Calculated properties

DFT (r2SCAN) predicts that monoclinic PdMg11Ba [C2/m] has a unscreened plasma energy of free electrons of 4.29 eV, a least unscreened plasma energy over polarisations of 3.96 eV, a lowest plasmon of 10.22 eV, a plasmonic quality −ε1/ε2 at 633 nm of 1.3, a sunlight absorbed by an opaque piece of 22 % and a daylight through a 10 nm film of 27 %.
DFT (r2SCAN) gives monoclinic Cu7La3Si4 [C2/m] a mean Bader basin volume (La) of 20.3 Å³, a mean Bader basin volume (Cu) of 15.1 Å³ and a mean Bader basin volume (Si) of 19.0 Å³.
DFT (r2SCAN) gives cubic NbRbFr2F6 [Fm-3m] an energy of formation of -3.0 eV per atom.
DFT (r2SCAN) predicts that Ca28Ga11 [Imm2] has a hydrostatic bulk modulus of 29.0 GPa.
DFT (r2SCAN) predicts that cubic ScTl3F6 [Fm-3m] has a field gradient Vzz (Sc) of 0.00 ×10²¹ V/m², a field gradient Vzz (F) of 1.30 ×10²¹ V/m² and a field gradient's asymmetry (F) of 0.00.
r2SCAN+rVV10 predicts that rhombohedral Ni2SbSe3 [R-3m] has a permittivity at 633 nm (ε1) of -7.3 and a permittivity at 633 nm (ε2) of 18.
DFT (r2SCAN) predicts that tetragonal HfZn6Ba6S14 [I4/mcm] has a field gradient Vzz (Hf) of -0.14 ×10²¹ V/m², a field gradient's asymmetry (Hf) of 0.00, a quadrupole coupling size (Hf) of 11.4 MHz and a highest NQR line (Hf) of 2.44 MHz.
DFT (r2SCAN) predicts that orthorhombic MgBa3Si2 [Ibam] has a bulk over shear modulus of 1.68, a longitudinal sound speed of 3.48 km/s, a transverse sound speed of 2.01 km/s, a mean sound speed of 2.23 km/s, a Debye temperature of 203 K and a minimum lattice thermal conductivity of 0.39 W/(m K).
DFT (r2SCAN) predicts that GdOS [Cmce] has a nearest neighbours (S–S) of 2.09 Å and a nearest neighbours (Gd–O) of 2.28 Å.
DFT (r2SCAN) predicts that YAc3P2N6 [P-3m1] has a computed least direct gap with spin-orbit coupling of 1.72 eV.
DFT (r2SCAN) predicts that tetragonal Os2HoSi2 [I4/mmm] has a volume of 17 Å³ per atom. When it is measured, the volume is 16.45 Å³/atom (diffraction).
DFT (r2SCAN) predicts that Sr4YbF10 [I4/mmm] has an interband ε2 (3 eV) of 0.00 and an interband ε2 (5 eV) of 0.10.
DFT (r2SCAN) predicts that tetragonal InZn3Au4Y2 [P-4m2] has a states at the Fermi level per eV per atom of its element (Y 4d) of 1.00, a states at the Fermi level per eV per atom of its element (Au 5d) of 0.084, a states at the Fermi level per eV per atom of its element (Zn 3d) of 0.010, a states at the Fermi level per eV per atom of its element (In 5s) of 0.057 and a states at the Fermi level per eV per atom of its element (In 5p) of 0.73.
DFT (r2SCAN) gives tetragonal Al3Zn5Ba2 [P-4m2] an energy of formation of -0.2 eV per atom.
DFT (r2SCAN) predicts that rhombohedral In2Pt7Sr3 [R-3m] has a mean Bader charge (Sr) of 1.40 e, a mean Bader charge (Pt) of -0.77 e and a mean Bader charge (In) of 0.61 e.
DFT (r2SCAN) predicts that orthorhombic Rh3Li [Imm2] has an elastic constant (C44) of 76.9 GPa, an elastic constant (C55) of 97.4 GPa and an elastic constant (C66) of 62.4 GPa.